| crystal | space group | case | method | remark | result | lab value |
|---|---|---|---|---|---|---|
| intermetallic Cu₆ZnGa | P6̄m2, No. 187 | Au_Cu center (site 1 of 2), 1 in 18 | optB86b-vdW | - | density of states within about 0.4 eV of the Fermi level 0.291 states/eV per atom | - |
| barium rhodium antimonide BaRh₂Sb | R3̄m, No. 166 | (101̄0) surface plane, 3.9 Å film | MACE-MPA-0 (machine-learned potential) | - | surface energy 0.95 J/m² | - |
| intermetallic Ru₃Ir₂Co₅ | P3m1, No. 156 | Fe_Co center (site 1 of 5), 20% Fe | GGA-PBEsol | - | lattice constant a 2.640 Å; mean distance from the doped site to its 12 nearest neighbours 2.546 Å | - |
| AlIn₆P₃As₄ | Cm, No. 8 | - | r²SCAN | - | lattice constant a 6.720 Å; lattice constant b 3.904 Å; lattice constant c 22.82 Å | - |
| calcium lead telluride CaPb₂Te₃ | Immm, No. 71 | - | LDA | doubtful: it includes the strain energy of another functional's geometry | energy of formation -0.79 eV per atom | - |
| intermetallic Fe₂Ir₉Rh | P4/mmm, No. 123 | V_Rh (q = 0) center, 48-atom cell | r2SCAN+rVV10 | doubtful | net spin moment of the cell 26.93 μB | - |
| Ga5AlP4As2 | Cm | (010) surface, 17.5 Å film | r²SCAN | - | surface energy 0.79 J/m² | - |
| tristrontium aluminate | I4/mmm, No. 139 | P_O center (next to 2 Al), 1 in 24 | vdW-DF | doubtful: it includes the strain energy of another functional's geometry | substitution energy 7.48 eV | - |
| SrO2 | C2/c | (010) surface, 3.8 Å film | SevenNet-0 (machine-learned potential) | - | surface energy 0.67 J/m² | - |
| CrNi3Te4 | P-43m | neutral B interstitial, 32-atom cell, from the pure elements | PET-OMat-S (machine-learned potential) | - | defect formation energy 1.20 eV | - |
| tantalum ruthenium nitride Ta₂RuN₃ | P6̄2m, No. 189 | (101̄0) surface plane, 4.4 Å film | HSE12 | - | work function 4.70 eV | - |
| IrSb | P63/mmc | (11-20) surface, 10.0 Å film | GGA-PBEsol | - | density of states within about 0.2 eV of the Fermi level 0.521 states/eV per atom | - |
| ScAg3Zn2 | P63/mmc | W substituting for Sc, 1 in 6 | MS-PBEl | - | density of states within about 0.4 eV of the Fermi level 0.469 states/eV per atom | - |
| Heusler GaMnCo₂ | - | Re_Mn center, 12.5% Re | PBEsol+DMFT | - | largest lasting moment of a d shell in the paramagnet 3.392 μB; largest instantaneous moment of a d shell 3.582 μB | - |
| platinum palladium silicide PtPdSi | P4/nmm, No. 129 | In_Si center, 1 in 8 | PET-OMAD-S (machine-learned potential) | - | substitution energy 0.79 eV | - |
| intermetallic Mg₂NbIr | F4̄3m, No. 216 | (110) surface plane, 9.0 Å film | r2SCAN+rVV10 | - | work function 4.03 eV | - |
| RuIn3 | - | (100) film, about 10 Å thick, with Ga for the outermost In | HSE06 | - | work function 4.29 eV | - |
| Rb2Li2ZnCdSe4 | C222 | - | DD-r2SCANH | - | computed band gap 3.39 eV | - |
| titanium tantalum germanide Ti₂TaGe | P4/mmm, No. 123 | (110) surface plane, 11.7 Å film | PET-MAD-S 1.6 (machine-learned potential) | - | surface energy 2.01 J/m² | - |
| Al₃Ga₂BSb₂As₄ | Cm, No. 8 | - | GGA-PBEsol | - | energy of mixing from Ga2Al3BAs6 and Ga2Al3BSb6 in the Cm structure 43.47 meV/atom | - |
| MgPb₅TeSe₃S₂ | I4mm, No. 107 | - | HSE06 | - | energy of formation -0.63 eV per atom | - |
| AlIn₄As₃Sb₂ | R3m, No. 160 | - | GGA-PBEsol | without LO-TO splitting | top optical phonon 306 cm⁻¹ | - |
| titanium selenide Ti₅Se₄ | I4/m, No. 87 | (001) surface plane, 6.9 Å film | HSE06 | doubtful: it includes the strain energy of another functional's geometry | surface energy 1.35 J/m² | - |
| intermetallic Ca₂MgNi₂ | C2/m, No. 12 | Cu_Mg center, 1 in 7 | GGA-PBEsol | - | density of states within about 0.4 eV of the Fermi level 0.517 states/eV per atom | - |
| β-TaNO | - | Al_Ta center, 1 in 8 | GW (G0W0 from r2SCAN) | - | computed widest gap near the Fermi level 2.437 eV; computed gap between filled and empty levels 2.437 eV | undoped TaNO (P21/c): band gap = 2.4 eV (powder, diffuse reflectance) |
| Nb5Ge | Cmmm | (010) surface, 6.8 Å film | vdW-DF3-opt1 | - | density of states within about 0.2 eV of the Fermi level 1.151 states/eV per atom | - |
| intermetallic RuIrCu | P4/nmm, No. 129 | - | SG4 | - | computed band gap 0.00 eV | - |
| In3Al2Sb5 | R3m | Sn substituting for Al (site 2 of 2), 1 in 8 | r²SCAN | - | substitution energy 1.02 eV | - |
| intermetallic Y₃Ir | Pnma, No. 62 | (010) surface plane, 9.2 Å film | HSE06 | - | work function 2.84 eV | - |
| hafnium nickel phosphide HfNiP | Pnma, No. 62 | Y_Hf center, 1 in 8 | MACE-MPA-0 (machine-learned potential) | - | substitution energy 0.19 eV | - |
| Rb₂TeCl₂Br₄ | I4/m, No. 87 | (101) surface plane, 12.2 Å film | GGA-PBEsol | - | ionization potential 6.07 eV | - |
| magnesium iron phosphide Mg₂Fe₃P | R3̄m, No. 166 | V_P (q = 0) center, 24-atom cell, from the pure elements | MACE-MPA-0 (machine-learned potential) | not the ground state | defect formation energy 3.37 eV | - |